DFT results

Formula & Space group & System & experimental value & Theory & Remark & Result \\
\hline
CuAl2-type Ta2Ni & I4/mcm & (101) surface, 7.7 Å film & - & PBE & - & surface energy 2.70 J/m2 \\
Ge4S3Se5 & No. 5 & (100) surface plane, 10.2-Å-thick slab & - & PBE0@PBE & - & ionization energy 6.63 eV \\
3R-WS2 & No. 160 & 2D sheet, N = 5 layers & - & PBE+D3(BJ) & doubtful & electron affinity 3.91 eV \\
Cd6S5Se & No. 1 & - & - & r2SCAN & - & mean electron effective mass 0.14 m_e \\
rock-salt RbBr & - & (001) surface plane, 10.2-Å-thick slab & - & SCAN & - & electron affinity 1.14 eV \\
WNbS4 & No. 59 & neutral tungsten-on-niobium antisite defect (W_Nb), calculated in a cell of 24 atoms & - & PBE+D3(BJ) & - & mean outward shift of the defect site's first shell of neighbours -0.035 Å; largest shift of a host atom 0.038 Å \\
Li4SSe & R-3m & - & - & PET-OMat-S (machine-learned potential) & - & volume 16.7 Å³/atom \\
GaLiNa2As2 & No. 64 & silicon substitutional on arsenic (Si_As) (site 1 of 2), 1 out of 8 & - & RPBE & doubtful: the moment doesn't fit the electron count, so bands are partly filled on this k-mesh & calculated widest gap near the Fermi level 0.609 eV; calculated gap between filled and empty levels 0.000 eV \\
GaScAl2N4 & No. 8 & - & - & MACE-MPA-0 (machine-learned potential) & - & volume 9.6 Å³/atom \\
MoZrSi & No. 69 & (110) surface plane, 8.8-Å-thick slab & - & PBEsol & - & work function 3.92 eV \\
SnPbSSe & No. 160 & (11-20) surface plane, 10.7-Å-thick slab & - & LDA & doubtful: it includes the strain energy of another functional's geometry & surface energy 0.56 J/m2 \\
InGe14Si3 & P3 & far pair & - & MACE-MPA-0 (machine-learned potential) & doubtful: the cell, or its vacuum, may be too small for this result & interaction energy of the pair (negative for attraction) -0.193 eV \\
chalcopyrite GaCuSe2 & - & silver substitutional on copper (Ag_Cu), 1 out of 8 & - & PBEsol & - & lattice constant a 5.615 Å; lattice constant c 11.10 Å; mean distance from the doped site to its 4 nearest neighbours 2.552 Å; change in volume per atom 1.575 % \\
TiZrSi2 & No. 26 & niobium substitutional on zirconium (Nb_Zr) (site 2 of 2), x_Nb = 12.5% & - & rSCAN & - & density of states within about 0.4 eV of the Fermi level 0.355 states/eV per atom \\
ilmenite-type MnNiO3 & R-3 & neutral Mn vacancy, 40-atom cell & MnNiO3 (rhombohedral, R-3): band gap = 2.2 eV (nanostructure, UV-visible absorption) & r2SCAN+rVV10 & - & calculated widest gap near the Fermi level 0.281 eV; calculated gap between filled and empty levels 0.000 eV \\
NiPtV & No. 44 & - & - & PBEsol & - & density of states within about 0.2 eV of the Fermi level 0.787 states/eV per atom; mean Fermi velocity 3.629 10⁵ m/s \\
SnTaSe4 & No. 10 & neutral native tin interstitial (Sn_i), supercell size: 24 atoms, reference: pure elements & - & PBE+D3(BJ) & - & formation energy 0.36 eV \\
SnZrTe4 & No. 10 & - & - & LDA & - & density of states within about 0.2 eV of the Fermi level 0.470 states/eV per atom \\
Hf8B3NO4 & No. 166 & - & - & MACE-MPA-0 (machine-learned potential) & - & shear modulus (Hill average) 84.16 GPa; Young's modulus (Hill average) 215.2 GPa; elastic constant C11 280.4 GPa; elastic constant C12 114.2 GPa; elastic constant C13 96.35 GPa; elastic constant C33 284.4 GPa \\
W2Nb2Se5Te3 & No. 156 & neutral missing selenium atom (v_Se) (site 5 of 5), calculated in a cell of 36 atoms & - & rev-vdW-DF2 & - & mean outward shift of the defect site's first shell of neighbours 0.136 Å; largest shift of a host atom 0.141 Å \\
Nb3TaP4 & No. 8 & - & - & PBE & - & calculated gap between filled and empty levels 0.000 eV \\
ZrCl2 & - & 2D sheet & - & PBEsol+SOC & - & ionization energy 3.94 eV \\
SnSiGe2 & R3m & neutral O interstitial, 32-atom cell & - & LDA & - & density of states within about 0.4 eV of the Fermi level 0.073 states/eV per atom \\
TaNbC & P3m1 & - & - & LDA & - & density of states within about 0.2 eV of the Fermi level 0.321 states/eV per atom; mean Fermi velocity 3.373 10⁵ m/s \\
Ca2SrF6 & - & (110)-oriented film, approximately 10 Å thick, {111} in cubic notation, with bromine replacing the outermost fluorine & - & PBE0@PBE & - & ionization energy 8.83 eV \\
Nb2TaCN2 & No. 6 & - & - & PBE & doubtful: the average over energy may be far from the value at the Fermi level itself, and can even change the other way & density of states within about 0.4 eV of the Fermi level 0.248 states/eV per atom \\
CuCaO2 & No. 123 & bismuth substitutional on copper (Bi_Cu), 1 out of 8 & - & PET-OMAD-S (machine-learned potential) & - & substitution energy 0.62 eV \\
InP & - & - & band gap = 1.34 eV (298 K) & HSE06@PBE & - & calculated widest gap near the Fermi level 1.104 eV; calculated gap between filled and empty levels 1.104 eV \\
InTe & P63/mmc & sheet, 3 layers & - & r2SCAN+rVV10 & - & ionization energy 5.17 eV \\
CaAgAs & P63/mmc & - & CaAgAs (P-62m): volume = 21.32 Å³/atom (diffraction) & PET-MAD-S 1.6 (machine-learned potential) & - & volume 22.4 Å³/atom \\
monoclinic CoGe & - & (110) surface plane, 10.7-Å-thick slab & - & RPBE & - & work function 4.45 eV \\
Nb4CNS2 & No. 164 & - & - & MACE-MPA-0 (machine-learned potential) & - & lowest optical phonon at the zone centre (negative if imaginary) 78.94 cm⁻¹ \\